Hg on the Ga site (Hg_Ga) (site 5 of 5) in GaVC2 (P1) (1 in 10) was studied in LDA (remark: doubtful: it includes the strain energy of another functional's geometry), where its energy of substitution equals 2.84 eV.
Within PBEsol, a neutral Al-on-In antisite defect (Al_In) (site 2 of 2) in InAlBN3 (Cm) (36-atom cell, from the pure elements) is found to have a formation energy of -3.09 eV.
Within r2SCAN, YRh2Si2 (I4/mmm) is found to have a lattice parameter a of 4.042 Å and a cell parameter along the c axis of 9.948 Å. Measurements on it find a = 4.018, c = 9.897 Å (powder, X-ray diffraction).
Within PBE, the neutral Nb self-interstitial (Nb_i) in NbSi3C4 (P3m1) (32-atom cell) is found to have a N(E) within ~0.4 eV of E_F of 0.215 states/eV per atom.
The (100) surface of o-HfO2 (Pca2_1) (10.4 Å film) was studied in PBEsol, where its electron affinity (EA) equals 3.17 eV. In experiments on HfO2 (phase not stated), the electron affinity is 2.5 eV.
In on the Sn site (In_Sn) (next to 4 Ge) in ordered Sn0.25Si0.25Ge0.5 (P3m1) (1 in 8) was studied in LDA, where its energy of substitution equals 0.30 eV.
Within PBEsol, the (11-20) surface of HgZnSeTe (R3m) (6.5 Å film) is found to have a VBM depth below vacuum of 5.28 eV.
Within PBEsol, the (0001) surface of Ti3Ag (P6_3/mmc) (7.2 Å film) is found to have a surface energy γ of 1.91 J/m2.
Li4Se3S (P3m1) was studied in PET-OMat-S (machine-learned potential), where its formation enthalpy equals -0.91 eV/atom.
Na4MnNiCl8 (P2/m) was studied in r2SCAN, where its maximum local spin moment equals 4.441 μ_B.
The (110) surface of zinc-blende Si0.5Ge0.5 (F-43m) (3.9 Å film, hydrogen-capped) was studied in PBE0@PBE, where its calculated energy gap equals 3.54 eV. Experiment gives Si0.5Ge0.5 (alloy, amorphous) an optical gap of 1.45 eV (film, hydrogenated a-Si,Ge:H, about 50 at.% Ge, glow discharge, Tauc plot).
Na2SbPN4 (I-4) was studied in r2SCAN, where its calculated energy gap equals 2.81 eV.
Within PBEsol, the (110) surface of chalcopyrite CuInSe2 (8.2 Å film) is found to have a VBM depth below vacuum of 5.06 eV. In experiments on CuInSe2 (I-42d), the ionisation energy is 5.65 eV (single crystal, (011) face, photoelectron spectroscopy).
Fe3Co2Ni (P4/mmm) was studied in PBEsol, where its lattice parameter a equals 2.835 Å and its cell parameter along the c axis equals 8.193 Å.
P on the Se site (P_Se) (site 1 of 3) in ordered GeS0.5Se1.5 (P3m1) (1 in 12) was studied in r2SCAN (remark: doubtful), where its N(E) within ~0.4 eV of E_F equals 0.244 states/eV per atom.
The (110) surface of IrCuAl2 (P4/mmm) (10.5 Å film) was studied in PBEsol (remark: doubtful), where its N(E) within ~0.2 eV of E_F equals 0.375 states/eV per atom.
Within PBEsol, the (100) surface of WRuO4 (P-42_1m) (4.8 Å film) (remark: doubtful: the gap is so narrow that the bands may be crossed or inverted) is found to have a calculated minimum direct band gap of 0.136 eV.
Ga on the Re site (Ga_Re) in Cs2ReCl6 (Fm-3m) (1 in 4) was studied in r2SCAN, where its calculated largest energy gap near the Fermi level equals 1.632 eV and its calculated highest occupied to lowest unoccupied eigenvalue gap equals 0.000 eV.
WC-type TaC (P-6m2) was studied in PBE, where its N(E) within ~0.2 eV of E_F equals 0.807 states/eV per atom and its mean Fermi velocity ⟨v_F⟩ equals 3.743 10⁵ m/s.
Within HSE06@PBE, the (10-10) surface of hexagonal CdTe (16.2 Å film) is found to have an electron affinity (EA) of 4.02 eV. As measured, CdTe (F-43m) has an electron affinity of 4.28 eV.
The (100) surface of LaIrSi3 (I4mm) (8.5 Å film) was studied in PBEsol, where its N(E) within ~0.2 eV of E_F equals 0.479 states/eV per atom.
Within PBE, the (11-20) surface of Au2InSnBi2 (R3m) (9.4 Å film) is found to have an E_vac − E_F of 4.09 eV.
Within PW91, SrTaO3 (R-3m) is found to have a N(E) within ~0.4 eV of E_F of 0.225 states/eV per atom.
Within PBEsol, the (11-20) surface of In3AsSb2 (P3m1) (9.0 Å film) is found to have a VBM depth below vacuum of 4.69 eV.